DFT results

- Bi₂FeNiO₆ [R3]: SevenNet-l3i5 (machine-learned potential) volume per atom 12.8 Å³ per atom
- columbite-type CaNb₂O₆, (001) in-plane biaxial strain of -0.75%: PET-MAD-S 1.6+D3(BJ) (machine-learned potential) volume per atom 12.2 Å³ per atom [measured: unstrained CaNb2O6 (Pbcn): volume = 12.41 Å³/atom (diffraction)]
- AgInO [Cmme], at 15 GPa: PET-OMat-S (machine-learned potential) (remark: doubtful: it relaxed to a cell whose proportions differ from the given one's by over 8%) volume per atom 15.5 Å³ per atom
- As₂LaRh₂ [P4/nmm], (001) in-plane biaxial strain of +0.75%: r2SCAN volume per atom 18.7 Å³ per atom
- AlIn₃N₄ [R3m], (101̄0) in-plane biaxial strain of -3%: PBEsol volume per atom 13.7 Å³ per atom
- CsCl-type SnTe: LDA volume per atom 26.8 Å³ per atom [measured: SnTe (Fm-3m): volume = 31.45 Å³/atom (diffraction)]
- O₂PbSn [P4mm]: LDA volume per atom 17.6 Å³ per atom
- F₃In [R3̄c], at 5 GPa: PET-MAD-S 1.6 (machine-learned potential) volume per atom 12.9 Å³ per atom [measured: F3In (R-3c) at ambient pressure: volume = 15.19 Å³/atom (diffraction)]
- Co₂NiSi₆ [Cmcm]: GFN1-xTB (tight binding) volume per atom 14.0 Å³ per atom
- ilmenite FeO₃Ti: PBEsol volume per atom 10.1 Å³ per atom [measured: volume = 10.53 Å³/atom (diffraction)]
- tetragonal O₃SrTi, uniaxial [001] strain of +2%: PBEsol volume per atom 11.9 Å³ per atom [measured: unstrained O3SrTi (I4/mcm): volume = 11.84 Å³/atom (diffraction)]
- Al₂C₂La₃Mn₃ [P4̄m2], at 4 GPa: MACE-MPA-0 (machine-learned potential) volume per atom 18.4 Å³ per atom
- Se₄TaY [P6̄m2]: rev-vdW-DF2 volume per atom 24.6 Å³ per atom
- NbTaW₂ [P2/m], (001) in-plane biaxial strain of -1.6%: PET-OMat-S (machine-learned potential) volume per atom 16.9 Å³ per atom
- InGaSe2 [R3m]: optB88-vdW volume per atom 28.2 Å³ per atom
- In3Ga2P4As [R3m]: PBEsol volume per atom 23.8 Å³ per atom